Formula	Space group	Method	Remark	Result	observed
MgZn3Se4	I-42m	HSE06	-	computed lowest direct bandgap 2.74 eV	-
Sn₄S₅	P2₁3	HSE06	-	computed lowest direct bandgap 1.79 eV	-
Li₂MgNbO₂F₃	Imm2	HSE06	-	computed lowest direct bandgap 2.54 eV	-
kesterite-type Cu₂ZnSiTe₄	-	HSE06	-	computed lowest direct bandgap 1.45 eV	Cu2ZnSiTe4 (stannite, I-42m): band gap 1.47 eV (300 K, direct)
H12B3P2N	Amm2	HSE06	-	computed lowest direct bandgap 6.15 eV	-
Li₃TaO₄	P2/c	HSE06	-	computed lowest direct bandgap 6.18 eV; computed band-gap energy (incl. SOC) 6.11 eV	Li3TaO4 (alloy, Fm-3m): smallest direct gap 4.95 eV (diffuse reflectance), band gap 4.65 eV
ordered Ga₀.₇₅Al₁.₂₅O₃	R3	HSE06	-	computed lowest direct bandgap 6.43 eV; computed band-gap energy (incl. SOC) 6.36 eV; crystallographic density Dx 5.01 g/cm^3; energy above the lowest-energy combination of other phases 19 meV atom⁻¹	-
MgSi₄C₄	R3̄m	HSE06	-	computed lowest direct bandgap 4.22 eV; crystallographic density Dx 3.16 g/cm^3	-
Y₂VO₄(PO₄)	I4̄m2	HSE06	-	computed lowest direct bandgap 4.67 eV; computed band-gap energy (incl. SOC) 4.67 eV	-
HfMo₂O₈	R3̄	HSE06	-	computed lowest direct bandgap 5.34 eV	-
Ba₂InUS₆	P2₁/c	r²SCANh	-	computed lowest direct bandgap 2.18 eV; crystallographic density Dx 5.17 g/cm^3; energy above the lowest-energy combination of other phases 12 meV atom⁻¹	-
Cu₂CdSiSeS₃	Cm	HSE06	-	computed lowest direct bandgap 2.14 eV; computed band-gap energy (incl. SOC) 2.12 eV	-
ordered GeSe₀.₅S₀.₅	R3m	HSE06	-	computed lowest direct bandgap 0.67 eV; computed band-gap energy (incl. SOC) 0.67 eV	GeSe0.5S0.5 (alloy, Pnma): smallest direct gap 1.38 eV (polarised absorption and photoreflectance), band gap 1.38 eV (polarised absorption and photoreflectance)
Ho₂HfO₂N₂	Pbam	HSE06	4f levels left out	computed lowest direct bandgap 2.22 eV	-
AgBe₃AlO₅	R3m	HSE06	-	computed lowest direct bandgap 4.20 eV	-
Bi₄Sb₂O₉	Aem2	HSE06	-	computed lowest direct bandgap 2.65 eV; computed band-gap energy (incl. SOC) 2.27 eV	-